Calculated properties

Experiment gives HoOF (R-3m) a formation enthalpy of -1220 kJ/mol (powder, 298 K, oxide melt drop solution calorimetry). r2SCAN meta-GGA predicts that holmium oxyfluoride (space group R-3m, #166) has a formation energy per atom of -4.24 eV/atom.